Simulation summary

[DFT-PBEsol] TiGeO4 [Pmn2_1, #31]: volume = 9.9 Å³ per atom
[DFT (LDA)] MnCo [Pm-3m, #221]: volume = 10.8 Å³ per atom
[MACE-MPA-0 (machine-learned potential)] fcc La [Fm-3m]: volume = 36.8 Å³ per atom [experiment: volume = 37.03 Å³/atom (diffraction)]
[DFT-PBEsol] GaAlSb2 [R3m], -4.5% uniaxial strain along [11-20]: volume = 28.3 Å³ per atom
[SevenNet-0 (machine-learned potential)] cubic TiAl3: volume = 15.8 Å³ per atom
[PET-OMat-S+D3(BJ) (machine-learned potential)] CuBr-IV, +0.75% biaxial strain in the (001) plane: volume = 20.6 Å³ per atom [experiment: unstrained CuBr (F-43m): volume = 23.03 Å³/atom (diffraction)]
[MACE-MPA-0 (machine-learned potential)] Pb2SSe [R-3m, #166]: volume = 28.7 Å³ per atom
[rVV10] In3Ge2 [R-3m, #166]: volume = 25.2 Å³ per atom
[WC] SrMoO3 [Pm-3m, #221], at 20 GPa: volume = 11.5 Å³ per atom
[MACE-MPA-0 (machine-learned potential)] CdTe [P6422]: volume = 32.2 Å³ per atom [experiment: CdTe (F-43m): volume = 34.01 Å³/atom (diffraction)]
[PET-OMAD-S (machine-learned potential)] Na4AgTl3 [P-4m2, #115]: volume = 24.2 Å³ per atom
[PBE+D3(BJ)] InGaAl2O6 [Cm, #8]: volume = 10.8 Å³ per atom
[PET-OMat-S (machine-learned potential)] LiFeC2O6 [R32, #155], +0.75% uniaxial strain along [0001]: volume = 10.1 Å³ per atom
[rev-vdW-DF2] TaNb4CN4 [Amm2, #38], at 8 GPa: volume = 10.8 Å³ per atom
[PET-MAD-S 1.6 (machine-learned potential)] CdZnS2 [P3m1, #156]: volume = 22.4 Å³ per atom
[SevenNet-0+D3(BJ) (machine-learned potential)] γ-Si3N4, at 15 GPa: volume = 8.0 Å³ per atom [experiment: Si3N4 (P63/m) at ambient pressure: volume = 10.39 Å³/atom (200 K, diffraction)]
[PET-OMAD-S (machine-learned potential)] Ta2NbW2C5 [R-3m], at 10 GPa: volume = 10.4 Å³ per atom
[PET-OMat-S (machine-learned potential)] TiGeSi [F222, #22], +3% uniaxial strain along [001]: volume = 15.4 Å³ per atom
[DFT-PBEsol] ThSn2O6 [P-31m, #162]: volume = 13.8 Å³ per atom
[PBE+D3(BJ)] BiS2 [P-3m1, #164] (remark: doubtful: it relaxed to a cell whose proportions differ from the given one's by over 8%): volume = 22.8 Å³ per atom
[PET-MAD-S 1.6+D3(BJ) (machine-learned potential)] PHF2 [P212121], -2% biaxial strain in the (001) plane: volume = 12.8 Å³ per atom
[PBE+D3(BJ)] CdSnO3 [R32]: volume = 13.4 Å³ per atom
[MACE-MPA-0 (machine-learned potential)] Hf2CSi [Pmmn, #59], at 3 GPa: volume = 15.3 Å³ per atom
[DFT-PBE] Ti3TaSi8 [Cm, #8]: volume = 14.5 Å³ per atom